Simulation summary

IrSn2 (Fm-3m) was studied in DFT-PBE, where its lattice parameter along the a axis equals 6.433 angstrom, its density ρ equals 10.72 g/cc and its average nearest-neighbor distance ⟨dNN⟩ equals 2.786 angstrom. Experimentally, IrSn2 (Fm-3m) has a = 6.34 Å (cF12).
Na3PaF8 (I4/mmm) (+2.4% uniaxial strain along [001]) was studied in DFT (r2SCAN), where its lattice parameter along the a axis equals 5.401 angstrom, its c-axis lattice parameter equals 11.08 angstrom, its density ρ equals 4.646 g/cc, its average nearest-neighbor distance ⟨dNN⟩ equals 2.261 angstrom, its smallest first-neighbour distance of protactinium equals 2.210 angstrom and its distance from Pa to its farthest first-shell neighbor equals 2.210 angstrom. In the lab, unstrained Na3PaF8 (I4/mmm) shows a = 5.441, c = 10.848 Å (100 K, diffraction).
Within PBE+D3(BJ), Sn2PtS5Se (P3m1) (-1% uniaxial strain along [0001]) is found to have a lattice parameter along the a axis of 3.664 angstrom, a c-axis lattice parameter of 16.26 angstrom, a density ρ of 5.901 g/cc, an average nearest-neighbor distance ⟨dNN⟩ of 2.536 angstrom, a smallest first-neighbour distance of tin of 2.577 angstrom and a distance from Sn to its farthest first-shell neighbor of 2.675 angstrom.
GeSn3Si2N8 (C2) (+1.5% biaxial strain in the (001) plane) was studied in DFT-PBEsol, where its lattice parameter along the a axis equals 9.906 angstrom, its unit-cell parameter b equals 7.246 angstrom, its c-axis lattice parameter equals 6.822 angstrom, its density ρ equals 5.633 g/cc, its average nearest-neighbor distance ⟨dNN⟩ equals 1.822 angstrom and its smallest first-neighbour distance of tin equals 2.022 angstrom.
Within DFT-PBEsol, Hf3Ta3BC5 (Cm) (+0.8% biaxial strain in the (001) plane) is found to have a lattice parameter along the a axis of 14.10 angstrom, a unit-cell parameter b of 3.230 angstrom, a c-axis lattice parameter of 6.409 angstrom, a density ρ of 13.45 g/cc, an average nearest-neighbor distance ⟨dNN⟩ of 2.250 angstrom and a smallest first-neighbour distance of carbon of 2.232 angstrom.
Sr2CrWO6 (Fm-3m) was studied in DFT-PBEsol, where its lattice parameter along the a axis equals 7.789 angstrom, its density ρ equals 7.128 g/cc and its average nearest-neighbor distance ⟨dNN⟩ equals 2.108 angstrom. As measured, it has a = 7.82 Å (polycrystal, X-ray Rietveld refinement).
Within PBE+U, CaPrMn2O6 (Pmn21) is found to have a lattice parameter along the a axis of 7.674 angstrom, a unit-cell parameter b of 5.532 angstrom and a c-axis lattice parameter of 5.457 angstrom.
Within DFT-PBE, Ge2SiN4 (Imma) (-3% biaxial strain in the (001) plane) is found to have a lattice parameter along the a axis of 5.564 angstrom, a unit-cell parameter b of 5.592 angstrom, a c-axis lattice parameter of 8.338 angstrom, a density ρ of 5.873 g/cc, an average nearest-neighbor distance ⟨dNN⟩ of 1.886 angstrom and a smallest first-neighbour distance of germanium of 1.867 angstrom.
Within DFT-PBEsol, LaZn2 (P6/mmm) (at 3 GPa) is found to have a lattice parameter along the a axis of 4.570 angstrom, a c-axis lattice parameter of 3.384 angstrom, a density ρ of 7.314 g/cc and an average nearest-neighbor distance ⟨dNN⟩ of 2.804 angstrom.
CdZn2O3 (Cm) was studied in DFT-PBEsol, where its lattice parameter along the a axis equals 17.35 angstrom, its unit-cell parameter b equals 3.314 angstrom, its c-axis lattice parameter equals 5.833 angstrom, its density ρ equals 6.099 g/cc, its average nearest-neighbor distance ⟨dNN⟩ equals 2.001 angstrom and its interaxial angle β in the conventional cell equals 109.1 °.
Within PBE+D3(BJ), HfSnS4 (P-3m1) (+0.5% uniaxial strain along [11-20]) is found to have a lattice parameter along the a axis of 3.638 angstrom, a c-axis lattice parameter of 11.58 angstrom, a density ρ of 5.306 g/cc, an average nearest-neighbor distance ⟨dNN⟩ of 2.559 angstrom, a smallest first-neighbour distance of sulfur of 2.546 angstrom and a distance from S to its farthest first-shell neighbor of 2.578 angstrom.
Within DFT-PBE, ZnMn2Te4 (Fd-3m) is found to have a lattice parameter along the a axis of 11.49 angstrom, a density ρ of 6.002 g/cc and an average nearest-neighbor distance ⟨dNN⟩ of 2.697 angstrom. Experimentally, it has a = 11 Å (spinel, sample contains ZnTe and unknown impurity, X-ray diffraction).
Within PBE+D3(BJ), NbW2ReSe8 (P3m1) is found to have a lattice parameter along the a axis of 3.327 angstrom, a c-axis lattice parameter of 25.08 angstrom, a density ρ of 8.830 g/cc, an average nearest-neighbor distance ⟨dNN⟩ of 2.544 angstrom, a smallest first-neighbour distance of rhenium of 2.507 angstrom and a distance from Re to its farthest first-shell neighbor of 2.525 angstrom.
FePtNi2 (P2/m) (+2.25% biaxial strain in the (010) plane) was studied in DFT-PBEsol, where its lattice parameter along the a axis equals 5.259 angstrom, its unit-cell parameter b equals 3.518 angstrom, its c-axis lattice parameter equals 8.259 angstrom, its density ρ equals 12.58 g/cc, its average nearest-neighbor distance ⟨dNN⟩ equals 2.507 angstrom and its smallest first-neighbour distance of nickel equals 2.462 angstrom.
ZrTi3Si4 (Pmmm) was studied in DFT-PBEsol, where its lattice parameter along the a axis equals 3.685 angstrom, its unit-cell parameter b equals 4.260 angstrom, its c-axis lattice parameter equals 7.641 angstrom, its density ρ equals 4.806 g/cc and its average nearest-neighbor distance ⟨dNN⟩ equals 2.631 angstrom.
paramelaconite (Cu4O3) (+2.4% biaxial strain in the (001) plane) was studied in DFT (LDA), where its lattice parameter along the a axis equals 5.868 angstrom, its c-axis lattice parameter equals 9.457 angstrom, its density ρ equals 6.163 g/cc, its average nearest-neighbor distance ⟨dNN⟩ equals 1.840 angstrom, its smallest first-neighbour distance of oxygen equals 1.808 angstrom and its distance from O to its farthest first-shell neighbor equals 1.966 angstrom. In experiments on unstrained Cu4O3 (paramelaconite, tetragonal, I41/amd), a = 5.84, c = 9.93 Å and the density is 6.04 g/cm³.
Within DFT-PBE, rutile-type SiO2 is found to have a lattice parameter along the a axis of 4.229 angstrom, a c-axis lattice parameter of 2.689 angstrom, a density ρ of 4.148 g/cc and an average nearest-neighbor distance ⟨dNN⟩ of 1.773 angstrom. Measurements on it find a = 4.179, c = 2.665 Å (stishovite, 298 K, X-ray diffraction) and a density of 4.289 g/cm³ (stishovite).
In2GaAlO6 (R3) (at 5 GPa) was studied in DFT-PBE, where its lattice parameter along the a axis equals 5.222 angstrom, its c-axis lattice parameter equals 13.58 angstrom, its density ρ equals 6.559 g/cc, its average nearest-neighbor distance ⟨dNN⟩ equals 1.959 angstrom, its smallest first-neighbour distance of gallium equals 1.951 angstrom and its distance from Ga to its farthest first-shell neighbor equals 2.098 angstrom.
Within DFT-PBE, Si-III is found to have a lattice parameter along the a axis of 6.666 angstrom, a density ρ of 2.519 g/cc and an average nearest-neighbor distance ⟨dNN⟩ of 2.342 angstrom. In the lab, it shows a = 6.636 Å (Si-III (BC8), metastable, recovered to ambient pressure) and a density of 2.559 g/cm³ (Si-III (gamma), cubic, metastable, after pressure release).
t-HfO2 (-3% biaxial strain in the (001) plane) was studied in DFT-PBE, where its lattice parameter along the a axis equals 3.481 angstrom, its c-axis lattice parameter equals 5.309 angstrom, its density ρ equals 10.87 g/cc, its average nearest-neighbor distance ⟨dNN⟩ equals 2.033 angstrom, its smallest first-neighbour distance of hafnium equals 2.033 angstrom and its distance from Hf to its farthest first-shell neighbor equals 2.033 angstrom. In experiments on unstrained HfO2 (phase not stated), the density is 10.2 g/cm³.
MoCSi (I4mm) (+1.6% biaxial strain in the (001) plane) was studied in DFT-PBEsol, where its lattice parameter along the a axis equals 2.922 angstrom, its c-axis lattice parameter equals 8.225 angstrom, its density ρ equals 6.432 g/cc, its average nearest-neighbor distance ⟨dNN⟩ equals 2.243 angstrom, its smallest first-neighbour distance of carbon equals 2.186 angstrom and its distance from C to its farthest first-shell neighbor equals 2.186 angstrom.
Within DFT-PBEsol, In4PAsSb2 (R3m) is found to have a lattice parameter along the a axis of 4.424 angstrom, a c-axis lattice parameter of 43.39 angstrom, a density ρ of 5.479 g/cc, an average nearest-neighbor distance ⟨dNN⟩ of 2.671 angstrom, a smallest first-neighbour distance of phosphorus of 2.544 angstrom and a distance from P to its farthest first-shell neighbor of 2.647 angstrom.
PdAuSn8 (C222) (-2% biaxial strain in the (001) plane) was studied in DFT-PBE, where its lattice parameter along the a axis equals 6.446 angstrom, its unit-cell parameter b equals 11.46 angstrom, its c-axis lattice parameter equals 6.718 angstrom, its density ρ equals 8.385 g/cc, its average nearest-neighbor distance ⟨dNN⟩ equals 2.825 angstrom and its smallest first-neighbour distance of tin equals 2.816 angstrom.
MgCo6Ge3Si3 (P-6m2) was studied in DFT-PBE, where its lattice parameter along the a axis equals 5.001 angstrom, its c-axis lattice parameter equals 7.550 angstrom, its density ρ equals 6.907 g/cc, its average nearest-neighbor distance ⟨dNN⟩ equals 2.385 angstrom, its smallest first-neighbour distance of magnesium equals 2.549 angstrom and its distance from Mg to its farthest first-shell neighbor equals 2.549 angstrom.